* tetragonal ordered CuGa<sub>0.5</sub>Al<sub>0.5</sub>S<sub>2</sub> (#82), uniaxial strain ε = -1.5% along [110]: GGA-PBEsol V/N 18 Å3/atom
* tetragonal Ti<sub>2</sub>Co (#139), uniaxial strain ε = +1.2% along [110]: r²SCAN V/N 15 Å3/atom [measured: unstrained Ti2Co (Fd-3m): volume 12.70 Å³/atom (diffraction)]
* tetragonal AuCu<sub>2</sub>Mg (#119): PET-MAD-S 1.6 (machine-learned potential) C<sub>44</sub> 65.47 GPa, Poisson's ratio (Hill) 0.343
* rhombohedral CsCdAs<sub>3</sub>O<sub>6</sub> (#146): r²SCAN formation energy -1.4 eV/atom
* cubic Cs<sub>2</sub>AgBiBr<sub>6</sub> (#225), -1.2% (001) biaxial strain: GGA-PBEsol hole eff. mass (directional harmonic avg.) 0.322 m_e, energy difference ΔE with respect to the unstrained lattice 1.789 meV per atom, mean in-plane stress σ<sub>∥</sub> (positive = tensile) -0.676 GPa
* orthorhombic ordered HgSe<sub>0.5</sub>Te<sub>0.5</sub> (#59): GGA-PBEsol formation energy -0.1 eV/atom
* C15 NbCr2 (Fd-3m): r²SCAN density of states within about 0.2 eV of the Fermi energy 1.015 states/eV per atom
* InTe, sheet, on the lattice of InSe: r²SCAN+D3(BJ) ionization potential (IP) 5.2 eV
* rhombohedral CoNi<sub>3</sub>Si<sub>4</sub> (#146), +3% (11-20) biaxial strain, out-of-plane dimension fixed: r²SCAN theoretical band gap 0.0 eV
* orthorhombic HfSnO<sub>4</sub> (#31), uniaxial strain ε = +2% along [001]: HSE06@PBE theoretical lowest direct band-gap energy E<sub>dir</sub> 4.082 eV
* orthorhombic PbSnSe<sub>2</sub> (#38): HSE06@PBE theoretical band gap 0.8 eV
* tetragonal BaCo<sub>2</sub>As<sub>2</sub> (#139): r²SCAN density of states within about 0.2 eV of the Fermi energy 0.936 states/eV per atom
* orthorhombic VMoN<sub>2</sub> (#25): PET-MAD-S 1.6 (machine-learned potential) lowest zone-center optical phonon frequency (negative if imaginary) 204.3 cm-1
* Al2Co5Ni (I4/mmm): PET-OMat-S (machine-learned potential) (remark: without LO-TO splitting) highest-frequency Γ mode without LO–TO splitting 359 cm-1
* MoRuCo (P63/mmc), on the lattice of TaRuCo: r²SCAN mean nearest-neighbour (NN) spacing 2.509 angstrom, average Mo-site bond length (11 nearest neighbors) 2.661 angstrom
* trigonal Sc<sub>2</sub>Zn<sub>2</sub>O<sub>5</sub> (#164): rev-vdW-DF2 incompressibility 76 GPa
* tetragonal MnFeCo<sub>4</sub>Ga<sub>2</sub> (#123): GGA-PBEsol magnetic moment per atom 1.1 Bohr magnetons per atom
* Sb (Im-3m), at 2 GPa: LDA (VWN) density of states within about 0.2 eV of the Fermi energy 0.615 states/eV per atom, ⟨v<sub>F</sub>⟩ 14.26 10⁵ m/s
* orthorhombic CrSi<sub>2</sub> (#70): GGA-PBEsol (remark: without LO-TO splitting) highest-frequency Γ mode without LO–TO splitting 506 cm-1 [measured: CrSi2 (P6222): highest zone-centre phonon 456 cm⁻¹ (the highest Raman-active mode, at 295 K, by Raman spectroscopy, on a single crystal)]
* orthorhombic VW<sub>2</sub>Si<sub>6</sub> (#71), external pressure of 4 GPa: GGA-PBEsol V/N 13 Å3/atom
* C40 TaSi<sub>2</sub>, +0.75% (0001) biaxial strain: r²SCAN strain component in the direction normal to (0001) -0.246 %
* cubic CO (#216): RPA@r²SCAN (remark: doubtful: it includes the strain energy of another functional's geometry) energy per atom referenced to the P213 structure 2961 meV per atom
* CB4Cl6O (R3m): HSE theoretical lowest direct band-gap energy E<sub>dir</sub> 5.378 eV
* 2H-CuAlO<sub>2</sub> (#194): M06-2X theoretical band gap 7.3 eV